Simulation summary

* SrAu2Zn2 (space group I4/mmm): GGA-PBEsol calculated energy gap 0.00 eV
* Hg2Zn3Se5 (space group Imm2): GGA-PBEsol bulk elastic modulus 59 GPa
* SnPt4Se10 (space group P-3m1): rev-vdW-DF2 DOS within ~0.4 eV of E_F 0.206 states/eV per atom
* In4AlP5 (space group I-4m2), (100) surface, 6.1 Å film: MGGAC electron affinity χ 4.73 eV
* AgInGeS4 (space group I-4), mercury substitutional on indium, 1 of 5 replaced: r²SCAN cell length a 5.940 angstrom, cell parameter along the c axis 9.869 angstrom, mean dopant-site bond length (CN = 4) 2.550 angstrom, relative variation of the volume per atom 0.177 %
* K4NiO4 (space group C2/m): DFT-LDA DOS within ~0.4 eV of E_F 0.654 states/eV per atom, spin polarization near the Fermi level -82.71 %, max. atomic spin moment m_s 0.849 μB
* Ti4AuIn3 (space group P4/mmm), (110) slab, film thickness 6.2 Å: DFT-LDA electron work function 4.06 eV
* ζ′-Au5Sn: optPBE-vdW DOS within ~0.2 eV of E_F 0.274 states/eV per atom
* ZrTiN (space group C2/m): rMS-RPBEl (remark: doubtful: it includes the strain energy of another functional's geometry) formation energy per atom -1.16 eV per atom
* Al2BPAs2 (space group P3m1): r²SCAN electron band mass 0.17 m_e
* CaPtGa (space group P-6m2), (11-20) slab, film thickness 10.7 Å: r²SCAN+SOC DOS within ~0.2 eV of E_F 0.531 states/eV per atom
* Nb5Si3 (space group Fmmm), magnesium substitutional on niobium (11-fold site), 1 of 20 replaced: r²SCAN DOS within ~0.4 eV of E_F 0.360 states/eV per atom
* CuZn2Al (space group Pmmn), (100) surface, 8.6 Å film: DFT-LDA electron work function 4.36 eV
* Ba2CuN2 (space group I4/mmm), potassium substitutional on barium, 1 of 10 replaced: r²SCAN cell length a 4.038 angstrom, cell parameter along the c axis 13.04 angstrom, mean dopant-site bond length (CN = 5) 2.985 angstrom, relative variation of the volume per atom -0.430 %
* BaSr2Zn, (110) film, slab thickness of about 8 Å, indexed in the ordered cell, Ba atoms nearest the surface replaced with La: N12 electron work function 2.48 eV
* AgCoF4 (space group Cmmm), (010) surface, 10.9 Å film: PBEsol+DMFT (remark: not the ground state) calculated energy gap 0.00 eV
* Cs2CaI4 (space group I4/mmm), (100) slab, film thickness 12.1 Å: GGA-PBEsol surface energy γ 0.11 J/m²
* Cs6AgAuO2 (space group P-6m2): HSE cell volume per atom 42.3 A^3/atom
* A15 Ta3Au, lutetium substitutional on gold, 1 of 8 replaced: GGA-PBEsol energy of substitution 1.40 eV
* RbAuBr4 (space group P2_1/c), (001) slab, film thickness 17.5 Å: mBEEF (remark: doubtful: it includes the strain energy of another functional's geometry) surface energy γ 0.10 J/m²
* Ti6AlSnC2 (space group Fm-3m): GGA-PBEsol cell volume per atom 14.5 A^3/atom
* Cd2HgTe3 (space group Pmn2_1), (100) slab, film thickness 9.2 Å: r²SCAN electron affinity χ 3.95 eV
* SrPd2Al (space group R-3m), (11-20) slab, film thickness 8.7 Å: r²SCAN avg. NN distance r_NN 2.671 angstrom, z_max − z_min of the slab's atomic positions 6.581 angstrom, smallest interatomic separation 2.484 angstrom
* Nb5Ge2Sb (space group I4/mcm), neutral antimony antisite on the niobium site (11-fold site), 32-atom cell, μ_i = μ_i(pure element): GGA-PBEsol (remark: doubtful: it relaxed to a cell whose proportions differ from the given one's by over 8%) ΔE_f 2.23 eV
* NbWB (space group Cmcm), (100) slab, film thickness 6.5 Å: HSE calculated energy gap 0.00 eV
* Sr4Ca3, (110) film, ≈10-Å-thick layer, film plane {110} in the underlying cubic frame, outermost Ca exchanged for Y: vdW-DF-cx DOS within ~0.2 eV of E_F 1.507 states/eV per atom
* ScTi5Co6 (space group Immm): GGA-PBEsol formation energy per atom -0.40 eV per atom
* wolframite-type GaTaO4, iridium substitutional on gallium, 12.5% Ir doping: HSE cell length a 4.586 angstrom, lattice parameter b 5.590 angstrom, cell parameter along the c axis 4.990 angstrom, mean dopant-site bond length (CN = 6) 2.034 angstrom, relative variation of the volume per atom 0.639 %
* SrLa2 (space group P-3m1): HSE12s DOS within ~0.2 eV of E_F 1.154 states/eV per atom, avg. Fermi velocity v_F 2.631 10⁵ m/s
* Ca8Mg2In (space group Imm2): r²SCAN cell length a 5.508 angstrom, lattice parameter b 17.87 angstrom, cell parameter along the c axis 8.063 angstrom, ρ 2.025 g/cm^3, avg. NN distance r_NN 3.317 angstrom, smallest interatomic separation 3.251 angstrom
* Ta2O5 (space group Pmmn), antimony substitutional on tantalum, 25% Sb doping: HSE calculated widest band gap in the vicinity of the Fermi level 3.128 eV, calculated energy of the lowest unoccupied state relative to the highest occupied state 3.128 eV; vs measured: undoped Ta2O5 (Amm2): band gap = 4.0 eV (powder, diffuse reflectance)
* Cs3Rb2AuSb2 (space group R-3m): BEEF-vdW formation energy per atom -0.49 eV per atom